SnGeSSe (space group R3m) (at 1 GPa) was studied in SCAN+rVV10, where its mean atomic volume equals 23 Å³ per atom. Ga2In2LuN5 (space group Imm2) was studied in DFT (PBEsol), where its mean atomic volume equals 14 Å³ per atom. Within r2SCAN meta-GGA, Na2KPOS3 (space group Cm) (P = 1 GPa) is found to have a mean atomic volume of 21 Å³ per atom. Within HSE06 hybrid DFT, Bi2PtSr (space group Cmmm) is found to have a mean atomic volume of 30 Å³ per atom. ZrNi2P2 (space group I4/mmm) (-0.5% biaxial strain in the (100) plane) was studied in r2SCAN+rVV10, where its mean atomic volume equals 13 Å³ per atom. Within r2SCAN meta-GGA, nine-layer rhombohedral barium ruthenate (+0.8% uniaxial deformation along [0001]) is found to have a mean atomic volume of 14 Å³ per atom. Measurements on unstrained BaRuO3 (R-3m) find a volume of 13.78 Å³/atom (diffraction). Within optB88-vdW, Sn4SiGe3 (space group R3m) is found to have a mean atomic volume of 30 Å³ per atom. AlIn3NAs3 (space group Pmm2) (P = 2 GPa) was studied in DFT (PBEsol), where its mean atomic volume equals 22 Å³ per atom. Within GFN1-xTB (tight binding), Si3C (space group Pmn21) (-1.5% (100) biaxial strain) is found to have a mean atomic volume of 16 Å³ per atom. AlInO3 (space group R3m) was studied in r2SCAN meta-GGA, where its mean atomic volume equals 11 Å³ per atom. ilmenite LN was studied in r2SCAN+D3(BJ), where its mean atomic volume equals 11 Å³ per atom. Experiment gives LiNbO3 (R-3) a volume of 11.26 Å³/atom (diffraction). B1 zinc(II) oxide was studied in PET-OMAD-S (machine-learned potential), where its mean atomic volume equals 10 Å³ per atom. As measured, ZnO (P63mc) has a volume of 11.90 Å³/atom (293 K, diffraction). ZrW2Si6 (space group C222) was studied in HSE06 hybrid DFT, where its mean atomic volume equals 14 Å³ per atom. Cd2MgGe3As6 (space group C2) was studied in PET-OMat-S (machine-learned potential), where its mean atomic volume equals 26 Å³ per atom. Ta2Ge (space group I4/mmm) was studied in HSEsol, where its mean atomic volume equals 17 Å³ per atom. Within r2SCAN+D3(BJ), TiSiO4 (space group I41/a) is found to have a mean atomic volume of 9 Å³ per atom.